First-principles data

When Heusler MnPd2Ge (Fm-3m) is calculated with r2SCAN meta-GGA (remark: without LO-TO splitting), the maximum zone-center phonon frequency (no LO-TO splitting) is 202 1/cm.

We ran DFT-LDA on IrCu (P4/mmm) (remark: without LO-TO splitting) and found that its maximum zone-center phonon frequency (no LO-TO splitting) is 274 1/cm.

We ran GGA-PBEsol on CaLa2S4 (I-42d) (+2% biaxial strain in the (001) plane) (remark: without LO-TO splitting) and found that its maximum zone-center phonon frequency (no LO-TO splitting) is 277 1/cm.

We ran SevenNet-l3i5 (machine-learned potential) on ScPb2TaO6 (Amm2) (+2.4% biaxial strain in the (010) plane) (remark: without LO-TO splitting) and found that its maximum zone-center phonon frequency (no LO-TO splitting) is 666 1/cm. In the lab, unstrained ScPb2TaO6 (Fm-3m) shows a highest zone-centre phonon of 823 cm⁻¹ (single crystal, Raman scattering).

We ran DFT-LDA on CuAlSSe (R3m, rhombohedral) (remark: without LO-TO splitting) and found that its maximum zone-center phonon frequency (no LO-TO splitting) is 530 1/cm.

We ran PET-MAD-S 1.6 (machine-learned potential) on In₃NPAs (P3m1, trigonal) (remark: without LO-TO splitting) and found that its maximum zone-center phonon frequency (no LO-TO splitting) is 514 1/cm.

When BaSnS2 (P21/c) is calculated with r2SCAN meta-GGA (remark: without LO-TO splitting), the maximum zone-center phonon frequency (no LO-TO splitting) is 291 1/cm.

When NbWSi₄ (C2/m, monoclinic) is calculated with PET-OMat-S (machine-learned potential) (remark: without LO-TO splitting), the maximum zone-center phonon frequency (no LO-TO splitting) is 393 1/cm.